HSE12s run on Hf2N (P-3m1) finished: calculated bandgap = 0.00 eV
PET-OMat-S+D3(BJ) (machine-learned potential) run on As2Ba2Sr (P-3m1) finished: incompressibility = 32 GPa
r²SCAN run on hcp cadmium metal (P6_3/mmc), -1.5% uniaxial strain along [11-20] finished: mean atomic volume = 22.0 Å^3/atom; vs observed: unstrained Cd (P63/mmc): volume = 21.59 Å³/atom (diffraction)
GGA-PBEsol run on Cd4HgSTe4 (R3m), -0.8% biaxial strain in the (0001) plane (remark: without LO-TO splitting) finished: highest optical phonon frequency at Γ = 264 1/cm
AM05 run on eta-Mn3N2 (I4/mmm), +1.5% biaxial strain in the (001) plane finished: net magnetic moment μ = 0.00 μB/atom
CHGNet 0.3.0 (machine-learned potential) run on InGa3As4 (I-42m), at 3 GPa finished: mean atomic volume = 23.7 Å^3/atom
B1WC run on As2K2Pt (Cmcm) finished: calculated smallest valence-to-conduction band gap at the same k-point = 1.376 eV
HSE06 run on Sc2HfCu (P4/mmm), -1% uniaxial strain along [001] (remark: without LO-TO splitting) finished: highest optical phonon frequency at Γ = 183 1/cm